Calculated properties

DFT-r2SCAN run on zinc metastannate (space group R-3c) finished: shear modulus = 88.5 GPa, elastic modulus = 230 GPa, Poisson's ratio = 0.30, theoretical density = 6.76 g/cm^3, bulk modulus under hydrostatic loading = 185 GPa, A_U = 0.17
DFT-r2SCAN run on calcium ferrite-type strontium indate finished: shear modulus = 71.6 GPa, elastic modulus = 185 GPa, Poisson's ratio = 0.29, theoretical density = 6.81 g/cm^3, bulk modulus under hydrostatic loading = 146 GPa, A_U = 0.08
r2SCAN+rVV10 run on Sr2IrN (space group P4/mmm) finished: shear modulus = 31.6 GPa, elastic modulus = 82.1 GPa, Poisson's ratio = 0.30, theoretical density = 5.88 g/cm^3, bulk modulus under hydrostatic loading = 58.5 GPa, A_U = 6.6
DFT-r2SCAN run on LaIrAl4 (space group Pmma) finished: shear modulus = 63.2 GPa, elastic modulus = 156 GPa, Poisson's ratio = 0.24, theoretical density = 6.32 g/cm^3, bulk modulus under hydrostatic loading = 98.8 GPa, A_U = 0.31
DFT-r2SCAN run on CaAl3(BO3)4 (space group R32) finished: shear modulus = 84.7 GPa, elastic modulus = 220 GPa, Poisson's ratio = 0.30, theoretical density = 3.25 g/cm^3, bulk modulus under hydrostatic loading = 174 GPa, A_U = 0.75
DFT-r2SCAN run on CaCu3Al2 (space group P6/mmm) finished: shear modulus = 52.6 GPa, elastic modulus = 133 GPa, Poisson's ratio = 0.26, theoretical density = 4.91 g/cm^3, bulk modulus under hydrostatic loading = 91.3 GPa, A_U = 0.28
DFT-r2SCAN run on MgIr2In2 (space group Immm) finished: shear modulus = 58.5 GPa, elastic modulus = 154 GPa, Poisson's ratio = 0.32, theoretical density = 11.7 g/cm^3, bulk modulus under hydrostatic loading = 139 GPa, A_U = 0.20
DFT-r2SCAN run on BaPtSbO6 (space group P312) finished: shear modulus = 36.8 GPa, elastic modulus = 97.9 GPa, Poisson's ratio = 0.33, theoretical density = 6.48 g/cm^3, bulk modulus under hydrostatic loading = 90.1 GPa, A_U = 1.2
DFT-r2SCAN run on TiCrPt6 (space group P4/mmm) finished: shear modulus = 106 GPa, elastic modulus = 277 GPa, Poisson's ratio = 0.31, theoretical density = 17.6 g/cm^3, bulk modulus under hydrostatic loading = 245 GPa, A_U = 0.22
DFT-r2SCAN run on SnTa3S6 (space group P63/mcm) finished: shear modulus = 46.8 GPa, elastic modulus = 115 GPa, Poisson's ratio = 0.23, theoretical density = 6.69 g/cm^3, bulk modulus under hydrostatic loading = 66.5 GPa, A_U = 0.94
DFT-r2SCAN run on TiFeRuGa (space group I-4m2) finished: shear modulus = 93.7 GPa, elastic modulus = 239 GPa, Poisson's ratio = 0.28, theoretical density = 8.51 g/cm^3, bulk modulus under hydrostatic loading = 177 GPa, A_U = 0.20
r2SCAN+rVV10 run on mercury telluride (space group Pnma) finished: shear modulus = 9.1 GPa, elastic modulus = 24.0 GPa, Poisson's ratio = 0.32, theoretical density = 8.27 g/cm^3, bulk modulus under hydrostatic loading = 20.2 GPa, A_U = 2.1 [lab value: HgTe (F-43m): shear modulus = 14.6 GPa (290 K, Hill average from single-crystal stiffnesses), Young's modulus = 39.4 GPa (290 K, Hill average from single-crystal stiffnesses), Poisson's ratio = 0.344 (isotropic average of measured elastic constants), density = 8.079 g/cm³ (single crystal, 290 K), bulk modulus = 45.5 GPa]
DFT-r2SCAN run on GdRuSi (space group P4/nmm) finished: shear modulus = 60.0 GPa, elastic modulus = 150 GPa, Poisson's ratio = 0.25, theoretical density = 8.08 g/cm^3, bulk modulus under hydrostatic loading = 95.0 GPa, A_U = 0.81
DFT-r2SCAN run on ErPtAs (space group P63/mmc) finished: shear modulus = 48.4 GPa, elastic modulus = 129 GPa, Poisson's ratio = 0.33, theoretical density = 12.3 g/cm^3, bulk modulus under hydrostatic loading = 119 GPa, A_U = 0.44
DFT-r2SCAN run on YScGa4 (space group Immm) finished: shear modulus = 57.2 GPa, elastic modulus = 139 GPa, Poisson's ratio = 0.22, theoretical density = 5.80 g/cm^3, bulk modulus under hydrostatic loading = 77.6 GPa, A_U = 0.27
DFT-r2SCAN run on CaScO(BO3) (space group Pnma) finished: shear modulus = 55.1 GPa, elastic modulus = 144 GPa, Poisson's ratio = 0.30, theoretical density = 3.29 g/cm^3, bulk modulus under hydrostatic loading = 120 GPa, A_U = 0.82
DFT-r2SCAN run on HfZrZn2In (space group Amm2) finished: shear modulus = 68.5 GPa, elastic modulus = 171 GPa, Poisson's ratio = 0.25, theoretical density = 9.20 g/cm^3, bulk modulus under hydrostatic loading = 113 GPa, A_U = 0.37
r2SCAN+U run on Na2MnGeF6 (space group R3) finished: shear modulus = 14.3 GPa, elastic modulus = 39.3 GPa, Poisson's ratio = 0.37, theoretical density = 3.51 g/cm^3, bulk modulus under hydrostatic loading = 47.1 GPa, A_U = 1.5
DFT-r2SCAN run on Y3Ag4Zn2 (space group Amm2) finished: shear modulus = 21.6 GPa, elastic modulus = 59.4 GPa, Poisson's ratio = 0.38, theoretical density = 7.22 g/cm^3, bulk modulus under hydrostatic loading = 79.3 GPa, A_U = 1.5
r2SCAN+U run on NiCr3P6Te2O24 (space group P1) finished: shear modulus = 47.8 GPa, elastic modulus = 113 GPa, Poisson's ratio = 0.18, theoretical density = 3.84 g/cm^3, bulk modulus under hydrostatic loading = 56.9 GPa, A_U = 0.69
DFT-r2SCAN run on Sc3P2Se (space group P63/mmc) finished: shear modulus = 67.8 GPa, elastic modulus = 165 GPa, Poisson's ratio = 0.22, theoretical density = 3.94 g/cm^3, bulk modulus under hydrostatic loading = 97.8 GPa, A_U = 0.06
DFT-r2SCAN run on Ta6VPt (space group Pm-3) finished: shear modulus = 109 GPa, elastic modulus = 280 GPa, Poisson's ratio = 0.29, theoretical density = 16.1 g/cm^3, bulk modulus under hydrostatic loading = 221 GPa, A_U = 0.26
r2SCAN+rVV10 run on RaCl2 (space group Fm-3m) finished: shear modulus = 12.0 GPa, elastic modulus = 32.0 GPa, Poisson's ratio = 0.33, theoretical density = 4.72 g/cm^3, bulk modulus under hydrostatic loading = 32.1 GPa, A_U = 0.10 [lab value: RaCl2 (Pnma): density = 4.91 g/cm³]
r2SCAN+U run on Mg7Mn5O12 (space group P3m1) finished: shear modulus = 99.5 GPa, elastic modulus = 248 GPa, Poisson's ratio = 0.25, theoretical density = 4.41 g/cm^3, bulk modulus under hydrostatic loading = 163 GPa, A_U = 0.16
DFT-r2SCAN run on Sc4MgRu (space group P4/mmm) finished: shear modulus = 38.9 GPa, elastic modulus = 97.9 GPa, Poisson's ratio = 0.26, theoretical density = 3.89 g/cm^3, bulk modulus under hydrostatic loading = 65.4 GPa, A_U = 0.73
DFT-r2SCAN run on Ca9O2F14 (space group P-3) finished: shear modulus = 35.8 GPa, elastic modulus = 93.6 GPa, Poisson's ratio = 0.31, theoretical density = 3.01 g/cm^3, bulk modulus under hydrostatic loading = 81.0 GPa, A_U = 0.10
DFT-r2SCAN run on CaHf2TeO8 (space group Cmmm) finished: shear modulus = 91.0 GPa, elastic modulus = 235 GPa, Poisson's ratio = 0.29, theoretical density = 7.15 g/cm^3, bulk modulus under hydrostatic loading = 187 GPa, A_U = 1.5
DFT-r2SCAN run on TiNb2Mo6 (space group P-1) finished: shear modulus = 86.3 GPa, elastic modulus = 230 GPa, Poisson's ratio = 0.33, theoretical density = 9.27 g/cm^3, bulk modulus under hydrostatic loading = 229 GPa, A_U = 0.51
DFT-r2SCAN run on Sc4Ni3Pt (space group R-3m) finished: shear modulus = 47.5 GPa, elastic modulus = 126 GPa, Poisson's ratio = 0.33, theoretical density = 7.08 g/cm^3, bulk modulus under hydrostatic loading = 124 GPa, A_U = 0.05
DFT-r2SCAN run on Ti5Pd3 (space group P4/mmm) finished: shear modulus = 56.0 GPa, elastic modulus = 150 GPa, Poisson's ratio = 0.34, theoretical density = 7.30 g/cm^3, bulk modulus under hydrostatic loading = 151 GPa, A_U = 1.2
DFT-r2SCAN run on 3R-silver aluminate finished: shear modulus = 63.0 GPa, elastic modulus = 169 GPa, Poisson's ratio = 0.34, theoretical density = 6.29 g/cm^3, bulk modulus under hydrostatic loading = 172 GPa, A_U = 7.9
r2SCAN+rVV10 run on C11H14BrNO3S (space group P-1) finished: shear modulus = 4.9 GPa, elastic modulus = 12.9 GPa, Poisson's ratio = 0.31, theoretical density = 1.73 g/cm^3, bulk modulus under hydrostatic loading = 11.0 GPa, A_U = 2.5